We ran DD-RSH-CAM with spin-orbit coupling on orthorhombic LiLuO2 [Pnma] and found that its calculated band gap E_g is 7.73 eV.

We ran r²SCAN on Mg2TiNbO5N [P1] and found that its calculated band gap E_g is 3.29 eV.

We ran r²SCAN on Er2LuC2 [P3m1] (remark: 4f levels left out) and found that its calculated band gap E_g is 0.06 eV.

We ran r2SCAN+rVV10 on orthorhombic Y2Cr2S5 [Pca2_1] and found that its calculated band gap E_g is 0.28 eV.

When CoAs [I4/mmm] is calculated with r2SCAN+rVV10, the calculated band gap E_g is 0.00 eV. Experimentally, CoAs (Pnma) has a band gap of 0 eV (a metal, no gap).

When MnFeF5 [P21/c] is calculated with HSE06, the calculated band gap E_g is 3.25 eV.

We ran HSE06 on cubic CsVN2 [Fd-3m] and found that its calculated band gap E_g is 1.28 eV.

We ran r²SCAN on tetragonal CaI2 [P4_2/mnm] and found that its calculated band gap E_g is 3.81 eV. In experiments on CaI2 (P-3m1), the band gap is 6.0 eV.

We ran r2SCAN+U on Mn2Al4Si5O18 [Cccm] and found that its calculated band gap E_g is 4.28 eV.

When CuMoO4 [C2/m] is calculated with HSE06, the calculated band gap E_g is 2.85 eV.

When Sc3Se5 [C2/m] is calculated with r2SCAN+rVV10, the calculated band gap E_g is 0.39 eV.

When hexagonal Ta6Co6Si [P6_3/mmc] is calculated with r²SCAN, the calculated band gap E_g is 0.00 eV.

We ran r²SCAN on Sr4HfTiO8 [C2/m] and found that its calculated band gap E_g is 3.10 eV.

We ran HSE06 on tetragonal Li3Cd4VS8 [P-4] and found that its calculated band gap E_g is 1.65 eV.

When hexagonal Be19B2C9 [P6_3mc] is calculated with r2SCANh, the calculated band gap E_g is 0.32 eV.

When hexagonal YCu3Ge2 [P6/mmm] is calculated with r²SCAN, the calculated band gap E_g is 0.00 eV.